Calculated properties

With Boltzmann equation in r2SCAN, we obtain for tetragonal ZnLi2GeS4 (I-4) (temperature: 300) a r2SCAN direction-averaged lattice thermal conductivity κ$_L$ at 300 K of 10.2 W/mK, a lattice thermal conductivity along the least conductive direction at 300 K (BTE, r2SCAN) of 8.96 W/mK, a ratio of maximum to minimum directional lattice thermal conductivity at 300 K from the Boltzmann transport equation with the r2SCAN functional of 1.43, an average phonon broadening relative to mode frequency at 300 K from the BTE with the r2SCAN functional of 1.24 % and a fractional contribution of intermode tunnelling to κ$_{ph}$ at T = 300 K from the phonon Boltzmann equation in r2SCAN of 1.03 %.
With Boltzmann equation in r2SCAN, we obtain for trigonal Mg$_2$Al$_2$Ta$_2$O$_9$ (P$\bar{3}$c1, #165) (temperature: 300) a r2SCAN direction-averaged lattice thermal conductivity κ$_L$ at 300 K of 6.6 W/mK, a lattice thermal conductivity along the least conductive direction at 300 K (BTE, r2SCAN) of 5.86 W/mK, a ratio of maximum to minimum directional lattice thermal conductivity at 300 K from the Boltzmann transport equation with the r2SCAN functional of 1.40, an average phonon broadening relative to mode frequency at 300 K from the BTE with the r2SCAN functional of 1.51 % and a fractional contribution of intermode tunnelling to κ$_{ph}$ at T = 300 K from the phonon Boltzmann equation in r2SCAN of 9.16 %.
Calculations on trigonal Mg$_3$Zn$_3$Mn$_2$Mo$_7$ON$_{14}$ (P3m1, #156) (temperature: 300) with Boltzmann equation in r2SCAN (remark: without scattering by spins) yield a r2SCAN direction-averaged lattice thermal conductivity κ$_L$ at 300 K of 17.6 W/mK.
Calculations on ZnBe4Te5 (R3m) (temperature: 300) with Boltzmann equation in r2SCAN yield a r2SCAN direction-averaged lattice thermal conductivity κ$_L$ at 300 K of 26.2 W/mK, a lattice thermal conductivity along the least conductive direction at 300 K (BTE, r2SCAN) of 15.59 W/mK, a ratio of maximum to minimum directional lattice thermal conductivity at 300 K from the Boltzmann transport equation with the r2SCAN functional of 2.02, an average phonon broadening relative to mode frequency at 300 K from the BTE with the r2SCAN functional of 0.45 % and a fractional contribution of intermode tunnelling to κ$_{ph}$ at T = 300 K from the phonon Boltzmann equation in r2SCAN of 0.39 %.
With Boltzmann equation in r2SCAN, we obtain for tetragonal ordered Cd$_{0.5}$Zn$_{0.5}$Se (P$\bar{4}$m2, #115) (temperature: 300) a r2SCAN direction-averaged lattice thermal conductivity κ$_L$ at 300 K of 7 W/mK, a lattice thermal conductivity along the least conductive direction at 300 K (BTE, r2SCAN) of 6.62 W/mK, a ratio of maximum to minimum directional lattice thermal conductivity at 300 K from the Boltzmann transport equation with the r2SCAN functional of 1.09, an average phonon broadening relative to mode frequency at 300 K from the BTE with the r2SCAN functional of 1.82 % and a fractional contribution of intermode tunnelling to κ$_{ph}$ at T = 300 K from the phonon Boltzmann equation in r2SCAN of 1.24 %.
With Boltzmann equation in r2SCAN, we obtain for rhombohedral B$_9$C$_2$N$_9$ (R3m, #160) (temperature: 300) a r2SCAN direction-averaged lattice thermal conductivity κ$_L$ at 300 K of 688.9 W/mK and an average phonon broadening relative to mode frequency at 300 K from the BTE with the r2SCAN functional of 0.04 %.
Calculations on tetragonal BeSiP$_2$ (P$\bar{4}$m2, #115) (temperature: 300) with Boltzmann equation in r2SCAN yield a r2SCAN direction-averaged lattice thermal conductivity κ$_L$ at 300 K of 144.8 W/mK, a lattice thermal conductivity along the least conductive direction at 300 K (BTE, r2SCAN) of 115.27 W/mK, a ratio of maximum to minimum directional lattice thermal conductivity at 300 K from the Boltzmann transport equation with the r2SCAN functional of 1.38, an average phonon broadening relative to mode frequency at 300 K from the BTE with the r2SCAN functional of 0.23 % and a fractional contribution of intermode tunnelling to κ$_{ph}$ at T = 300 K from the phonon Boltzmann equation in r2SCAN of 0.04 %.
Calculations on orthorhombic Be$_2$BAsSe$_2$ (Cmc2$_1$, #36) (temperature: 300) with Boltzmann equation in r2SCAN yield a r2SCAN direction-averaged lattice thermal conductivity κ$_L$ at 300 K of 63.9 W/mK, a lattice thermal conductivity along the least conductive direction at 300 K (BTE, r2SCAN) of 57.02 W/mK, a ratio of maximum to minimum directional lattice thermal conductivity at 300 K from the Boltzmann transport equation with the r2SCAN functional of 1.30, an average phonon broadening relative to mode frequency at 300 K from the BTE with the r2SCAN functional of 0.17 % and a fractional contribution of intermode tunnelling to κ$_{ph}$ at T = 300 K from the phonon Boltzmann equation in r2SCAN of 0.20 %.
With Boltzmann equation in r2SCAN, we obtain for MnGeO4 (Cmmm) (temperature: 300) (remark: without scattering by spins) a r2SCAN direction-averaged lattice thermal conductivity κ$_L$ at 300 K of 45.7 W/mK, a lattice thermal conductivity along the least conductive direction at 300 K (BTE, r2SCAN) of 32.30 W/mK and a ratio of maximum to minimum directional lattice thermal conductivity at 300 K from the Boltzmann transport equation with the r2SCAN functional of 2.02.
Calculations on tetragonal Gd$_3$Mg$_2$AlSi$_2$O$_{12}$ (I4$_1$/acd, #142) (temperature: 300) with Boltzmann equation in r2SCAN (remark: without scattering by spins) yield a r2SCAN direction-averaged lattice thermal conductivity κ$_L$ at 300 K of 6 W/mK, a lattice thermal conductivity along the least conductive direction at 300 K (BTE, r2SCAN) of 5.56 W/mK and a ratio of maximum to minimum directional lattice thermal conductivity at 300 K from the Boltzmann transport equation with the r2SCAN functional of 1.12.
With Boltzmann equation in r2SCAN, we obtain for cubic MgS (F$\bar{4}$3m, #216) (temperature: 300) a r2SCAN direction-averaged lattice thermal conductivity κ$_L$ at 300 K of 43.3 W/mK, a lattice thermal conductivity along the least conductive direction at 300 K (BTE, r2SCAN) of 43.33 W/mK, a ratio of maximum to minimum directional lattice thermal conductivity at 300 K from the Boltzmann transport equation with the r2SCAN functional of 1.00, an average phonon broadening relative to mode frequency at 300 K from the BTE with the r2SCAN functional of 0.63 % and a fractional contribution of intermode tunnelling to κ$_{ph}$ at T = 300 K from the phonon Boltzmann equation in r2SCAN of 0.41 %.
With Boltzmann equation in r2SCAN, we obtain for Zn2VN3 (Imm2) (temperature: 300) a r2SCAN direction-averaged lattice thermal conductivity κ$_L$ at 300 K of 36.5 W/mK, a lattice thermal conductivity along the least conductive direction at 300 K (BTE, r2SCAN) of 32.70 W/mK, a ratio of maximum to minimum directional lattice thermal conductivity at 300 K from the Boltzmann transport equation with the r2SCAN functional of 1.32, an average phonon broadening relative to mode frequency at 300 K from the BTE with the r2SCAN functional of 1.07 % and a fractional contribution of intermode tunnelling to κ$_{ph}$ at T = 300 K from the phonon Boltzmann equation in r2SCAN of 0.39 %.
Calculations on La4YbSi3O13 (P63) (temperature: 300) with Boltzmann equation in r2SCAN yield a r2SCAN direction-averaged lattice thermal conductivity κ$_L$ at 300 K of 1.46 W/mK, a lattice thermal conductivity along the least conductive direction at 300 K (BTE, r2SCAN) of 1.31 W/mK, a ratio of maximum to minimum directional lattice thermal conductivity at 300 K from the Boltzmann transport equation with the r2SCAN functional of 1.35, a r2SCAN average phonon linewidth-to-frequency ratio at 300 K of 3.2 % and a fractional contribution of intermode tunnelling to κ$_{ph}$ at T = 300 K from the phonon Boltzmann equation in r2SCAN of 31.14 %.
Calculations on orthorhombic SiB$_4$O$_8$ (Pba2, #32) (temperature: 300) with Boltzmann equation in r2SCAN yield a r2SCAN direction-averaged lattice thermal conductivity κ$_L$ at 300 K of 49.9 W/mK, a lattice thermal conductivity along the least conductive direction at 300 K (BTE, r2SCAN) of 46.85 W/mK, a ratio of maximum to minimum directional lattice thermal conductivity at 300 K from the Boltzmann transport equation with the r2SCAN functional of 1.14, an average phonon broadening relative to mode frequency at 300 K from the BTE with the r2SCAN functional of 0.41 % and a fractional contribution of intermode tunnelling to κ$_{ph}$ at T = 300 K from the phonon Boltzmann equation in r2SCAN of 0.93 %.
With Boltzmann equation in r2SCAN, we obtain for rhombohedral InCrS$_3$ (R$\bar{3}$, #148) (temperature: 300) (remark: without scattering by spins) a r2SCAN direction-averaged lattice thermal conductivity κ$_L$ at 300 K of 5 W/mK, a lattice thermal conductivity along the least conductive direction at 300 K (BTE, r2SCAN) of 4.78 W/mK and a ratio of maximum to minimum directional lattice thermal conductivity at 300 K from the Boltzmann transport equation with the r2SCAN functional of 1.11.
With Boltzmann equation in r2SCAN, we obtain for half-Heusler TaFeSb (temperature: 300) a r2SCAN direction-averaged lattice thermal conductivity κ$_L$ at 300 K of 31.01 W/mK, a lattice thermal conductivity along the least conductive direction at 300 K (BTE, r2SCAN) of 31.01 W/mK, a ratio of maximum to minimum directional lattice thermal conductivity at 300 K from the Boltzmann transport equation with the r2SCAN functional of 1.00, an average phonon broadening relative to mode frequency at 300 K from the BTE with the r2SCAN functional of 0.40 % and a fractional contribution of intermode tunnelling to κ$_{ph}$ at T = 300 K from the phonon Boltzmann equation in r2SCAN of 0.25 %. Experimentally, it has a thermal conductivity of 8.8 W/(m K) (polycrystal, 295 K, laser flash).
With Boltzmann equation in r2SCAN, we obtain for orthorhombic Ni$_5$Al$_6$O$_{14}$ (Pmma, #51) (temperature: 300) (remark: without scattering by spins) a r2SCAN direction-averaged lattice thermal conductivity κ$_L$ at 300 K of 17.6 W/mK.
Calculations on monoclinic KCaVO$_4$ (P2$_1$/c, #14) (temperature: 300) with Boltzmann equation in r2SCAN (remark: relaxed again to a c axis 11% shorter than its try's) yield a r2SCAN direction-averaged lattice thermal conductivity κ$_L$ at 300 K of 0.90 W/mK, a lattice thermal conductivity along the least conductive direction at 300 K (BTE, r2SCAN) of 0.73 W/mK, a ratio of maximum to minimum directional lattice thermal conductivity at 300 K from the Boltzmann transport equation with the r2SCAN functional of 1.53, an average phonon broadening relative to mode frequency at 300 K from the BTE with the r2SCAN functional of 6.56 % and a fractional contribution of intermode tunnelling to κ$_{ph}$ at T = 300 K from the phonon Boltzmann equation in r2SCAN of 43.19 %.
With Boltzmann equation in r2SCAN, we obtain for MgAl4SiP6 (C222) (temperature: 300) a r2SCAN direction-averaged lattice thermal conductivity κ$_L$ at 300 K of 49.3 W/mK, a lattice thermal conductivity along the least conductive direction at 300 K (BTE, r2SCAN) of 43.07 W/mK, a ratio of maximum to minimum directional lattice thermal conductivity at 300 K from the Boltzmann transport equation with the r2SCAN functional of 1.22, an average phonon broadening relative to mode frequency at 300 K from the BTE with the r2SCAN functional of 0.35 % and a fractional contribution of intermode tunnelling to κ$_{ph}$ at T = 300 K from the phonon Boltzmann equation in r2SCAN of 0.62 %.
Calculations on rhombohedral Mg$_4$Nb$_2$WO$_{12}$ (R$\bar{3}$, #148) (temperature: 300) with Boltzmann equation in r2SCAN yield a r2SCAN direction-averaged lattice thermal conductivity κ$_L$ at 300 K of 5.6 W/mK, a lattice thermal conductivity along the least conductive direction at 300 K (BTE, r2SCAN) of 5.58 W/mK, a ratio of maximum to minimum directional lattice thermal conductivity at 300 K from the Boltzmann transport equation with the r2SCAN functional of 1.02, an average phonon broadening relative to mode frequency at 300 K from the BTE with the r2SCAN functional of 2.01 % and a fractional contribution of intermode tunnelling to κ$_{ph}$ at T = 300 K from the phonon Boltzmann equation in r2SCAN of 11.03 %.
With Boltzmann equation in r2SCAN, we obtain for orthorhombic Ac$_2$O$_3$ (Cmcm, #63) (temperature: 300) a r2SCAN direction-averaged lattice thermal conductivity κ$_L$ at 300 K of 1.99 W/mK, a lattice thermal conductivity along the least conductive direction at 300 K (BTE, r2SCAN) of 1.50 W/mK, a ratio of maximum to minimum directional lattice thermal conductivity at 300 K from the Boltzmann transport equation with the r2SCAN functional of 1.70, an average phonon broadening relative to mode frequency at 300 K from the BTE with the r2SCAN functional of 4.09 % and a fractional contribution of intermode tunnelling to κ$_{ph}$ at T = 300 K from the phonon Boltzmann equation in r2SCAN of 20.70 %.
With Boltzmann equation in r2SCAN, we obtain for WZ AlAs (temperature: 300) a r2SCAN direction-averaged lattice thermal conductivity κ$_L$ at 300 K of 85.2 W/mK, a lattice thermal conductivity along the least conductive direction at 300 K (BTE, r2SCAN) of 84.31 W/mK, a ratio of maximum to minimum directional lattice thermal conductivity at 300 K from the Boltzmann transport equation with the r2SCAN functional of 1.02, an average phonon broadening relative to mode frequency at 300 K from the BTE with the r2SCAN functional of 0.29 % and a fractional contribution of intermode tunnelling to κ$_{ph}$ at T = 300 K from the phonon Boltzmann equation in r2SCAN of 0.03 %. When AlAs (F-43m) is measured, the thermal conductivity is 91 W/(m K) (300 K, handbook value).
Calculations on orthorhombic PtSn$_3$O$_8$ (Cmmm, #65) (temperature: 300) with Boltzmann equation in r2SCAN yield a r2SCAN direction-averaged lattice thermal conductivity κ$_L$ at 300 K of 37.7 W/mK, a lattice thermal conductivity along the least conductive direction at 300 K (BTE, r2SCAN) of 31.57 W/mK, a ratio of maximum to minimum directional lattice thermal conductivity at 300 K from the Boltzmann transport equation with the r2SCAN functional of 1.55, an average phonon broadening relative to mode frequency at 300 K from the BTE with the r2SCAN functional of 0.61 % and a fractional contribution of intermode tunnelling to κ$_{ph}$ at T = 300 K from the phonon Boltzmann equation in r2SCAN of 0.67 %.
Calculations on tetragonal ScTi$_4$Ni$_4$CuGe$_5$ (I$\bar{4}$, #82) (temperature: 300) with Boltzmann equation in r2SCAN yield a r2SCAN direction-averaged lattice thermal conductivity κ$_L$ at 300 K of 15.6 W/mK, a lattice thermal conductivity along the least conductive direction at 300 K (BTE, r2SCAN) of 15.20 W/mK, a ratio of maximum to minimum directional lattice thermal conductivity at 300 K from the Boltzmann transport equation with the r2SCAN functional of 1.08, an average phonon broadening relative to mode frequency at 300 K from the BTE with the r2SCAN functional of 0.37 % and a fractional contribution of intermode tunnelling to κ$_{ph}$ at T = 300 K from the phonon Boltzmann equation in r2SCAN of 1.83 %.